1. AcLa2Na3Te6 (C2/m, no. 12): DFT (PBEsol) volume per atom 34.2 Å³/atom
2. ordered In0.75Al0.25Sb0.25As0.75 (Pmm2, no. 25), P = 2 GPa: DFT (PBEsol) volume per atom 27.4 Å³/atom
3. GaBrI2 (C2/m, no. 12), P = 1.5 GPa: DFT-LDA volume per atom 33.2 Å³/atom
4. ZnCuPt2 (P4/mmm, no. 123): HSE06 hybrid DFT volume per atom 13.9 Å³/atom
5. cubic MoPbO3: r2SCAN+rVV10 volume per atom 12.6 Å³/atom
6. K3Rb3OS2 (Fmm2, no. 42): r2SCAN meta-GGA volume per atom 29.0 Å³/atom
7. Mg6GaSn (Amm2): r2SCAN+SOC volume per atom 21.6 Å³/atom
8. GaAl3P3As (Pm): MACE-MPA-0 (machine-learned potential) volume per atom 21.5 Å³/atom
9. MoW2Si2C5 (P3m1, no. 156): r2SCAN meta-GGA volume per atom 11.8 Å³/atom
10. Bi2Mg2Sr (I4/mmm, no. 139), biaxial ε∥ = -1%, (001) plane: HSE06 hybrid DFT volume per atom 30.5 Å³/atom
11. AgIn3Au2 (R3m, no. 160): DFT (PBEsol) volume per atom 22.3 Å³/atom
12. AgAuBr6 (R-3, no. 148): DFT-LDA volume per atom 25.5 Å³/atom
13. Al3InS6 (Cm): MACE-MPA-0 (machine-learned potential) volume per atom 26.2 Å³/atom
14. V3MoTi4C4 (R3m, no. 160): GFN1-xTB (tight binding) volume per atom 11.3 Å³/atom
15. MgCdHg4Te6 (P3m1), +1.5% biaxial strain in the (0001) plane: PET-OMat-S (machine-learned potential) volume per atom 37.2 Å³/atom
16. RhFe3 (Pm-3m, no. 221): PET-OMat-S (machine-learned potential) (remark: not the ground state) volume per atom 12.1 Å³/atom
17. Co2NiSiGe (P-6m2, no. 187): PET-OMat-S (machine-learned potential) volume per atom 12.4 Å³/atom
18. AlBAs2 (R3m), +2% biaxial strain in the (0001) plane: TPSS volume per atom 19.2 Å³/atom
19. cubic iron(II,III) oxide, P = 15 GPa: r2SCAN meta-GGA volume per atom 10.1 Å³/atom; vs experiment: Fe3O4 (Fd-3m) at ambient pressure: volume = 10.58 Å³/atom (diffraction)
20. CsNaCaH4 (I4mm): PET-OMAD-S+D3(BJ) (machine-learned potential) volume per atom 18.3 Å³/atom
21. MoHf3Si2 (Cmmm, no. 65): PET-OMAD-S (machine-learned potential) volume per atom 17.2 Å³/atom
22. RhSbO4 (Cmmm): DFT-LDA volume per atom 10.9 Å³/atom
23. ordered YSi0.75Ge0.25 (Cm, no. 8): DFT (PBEsol) volume per atom 21.3 Å³/atom
24. Cu2ZnSnS4 (P-42m), -3.6% biaxial strain in the (001) plane: HSEsol volume per atom 18.9 Å³/atom; vs experiment: unstrained Cu2ZnSnS4 (I-4): volume = 20.02 Å³/atom (293 K, diffraction)
25. Ga2AlN3 (I-4m2), at 5 GPa: r2SCAN meta-GGA volume per atom 10.8 Å³/atom
26. Nb5Ru3 (P4/mmm): DFT (PBEsol) volume per atom 16.0 Å³/atom
27. L12 Pt3Ti, P = 12 GPa: HISS+SOC volume per atom 14.2 Å³/atom; vs experiment: Pt3Ti (Pm-3m) at ambient pressure: volume = 14.80 Å³/atom (diffraction)
28. Fe5Pb (P-3m1): PET-OMat-S (machine-learned potential) volume per atom 13.7 Å³/atom
29. ordered Ca2In0.5Ga2.5Si (Imm2, no. 44): PET-OMat-S (machine-learned potential) volume per atom 23.6 Å³/atom
30. Pb3Mn4Ba2Ge (Amm2, no. 38): DFT (PBEsol) (remark: not the ground state) volume per atom 25.0 Å³/atom
31. ordered Sc0.75In0.25N (Pmmm, no. 47), biaxial ε∥ = -1.2%, (010) plane: PET-OMat-S+D3(BJ) (machine-learned potential) volume per atom 11.4 Å³/atom
32. ZnRh2Hf (Fm-3m, no. 225): DFT (PBEsol) volume per atom 14.9 Å³/atom